{"compound": "tetragonal YBi(AsO4)2", "space_group": "I-4m2", "method": "r2SCAN", "formation energy [eV per atom]": -2.01}
{"compound": "monoclinic La2GaN3", "space_group": "C2/c", "method": "HSE06", "computed least direct gap [eV]": 2.77, "computed band gap with spin-orbit coupling [eV]": 2.62}
{"compound": "orthorhombic Sc3Cu4Si4", "space_group": "Immm", "method": "PBEsol", "magnetic moment [μB per atom]": 0.00}
{"compound": "monoclinic Li6ZnGe2", "space_group": "C2/m", "method": "r2SCAN", "volume [Å³ per atom]": 16.6}
{"compound": "tetragonal La2Pd4GaGe3", "space_group": "P4mm", "method": "r2SCAN", "density [g/cm³]": 8.42, "energy above competing phases [meV/atom]": 21, "cohesive energy [eV/atom]": 4.75, "states at Fermi level [per eV per atom]": 0.66}
{"compound": "triclinic Zn3CrO6", "space_group": "P-1", "method": "a photodiode's simulation (drift-diffusion, with HSE06's gap and AMSET on r2SCAN's bands)", "photodiode bandwidth [GHz]": 0.15, "bandwidth-efficiency product [GHz]": 0.15, "saturation current density [A/cm²]": 9.4, "quantum efficiency at 355 nm [%]": 100}
{"compound": "Al2(CN2)3", "space_group": "R-3c", "method": "r2SCAN", "electronic permittivity by r2SCAN": 3.57}
{"compound": "tetragonal Y2ZrN3", "space_group": "I4/mmm", "method": "r2SCAN, harmonic", "lowest optical phonon at Γ (negative if imaginary) by r2SCAN [cm⁻¹]": 167, "highest phonon at Γ without the LO shift by r2SCAN [cm⁻¹]": 550, "lowest phonon among the waves that double the cell (negative if imaginary) by r2SCAN [cm⁻¹]": 96, "most imaginary phonon (negative, or 0 if there is none) by r2SCAN [cm⁻¹]": 0, "top of the phonon spectrum by r2SCAN [cm⁻¹]": 585, "mean phonon frequency by r2SCAN [cm⁻¹]": 311}
{"compound": "NaCl-type cerium monoxide", "method": "r2SCAN+rVV10", "shear modulus [GPa]": 81, "Young's modulus [GPa]": 201}
{"compound": "TaNbMo", "space_group": "Fmm2", "method": "r2SCAN+rVV10", "volume [Å³ per atom]": 17.0}
{"compound": "monoclinic SmZrF7", "space_group": "P21", "method": "r2SCAN", "remark": "4f moments left out", "magnetic moment [μB per atom]": 0.00}
{"compound": "Bi2Te2O5(TeO3)2", "space_group": "P21/c", "method": "Boltzmann equation in r2SCAN", "share of the lattice thermal conductivity that is tunnelling between modes at 300 K by the Boltzmann equation in r2SCAN [%]": 64.44, "mean width of the phonons, as a share of their frequency, in r2SCAN at 300 K [%]": 6.0}
{"compound": "Pb3Mg3(TeO6)(PO4)2", "space_group": "P321", "method": "r2SCANh", "volume [Å³ per atom]": 13.9, "expt.": "volume = 13.88 Å³/atom (296 K, diffraction)"}
{"compound": "orthorhombic C8N2F4", "space_group": "P212121", "system": "(010)-oriented surface", "method": "r2SCAN+rVV10", "ionization energy [eV]": 7.64}
{"compound": "orthorhombic YAlGe", "space_group": "Cmcm", "method": "HSE06, intrinsic part, bands filled at 300 K", "spin Hall conductivity in HSE06 [ħ/e S/cm]": -129, "spin Hall conductivity in HSE06 with the spin along its own flow [ħ/e S/cm]": 91}
{"compound": "orthorhombic ScHfGaGe3", "space_group": "Amm2", "method": "r2SCAN", "density [g/cm³]": 7.89, "energy above competing phases [meV/atom]": 25, "cohesive energy [eV/atom]": 4.68, "states at Fermi level [per eV per atom]": 0.37}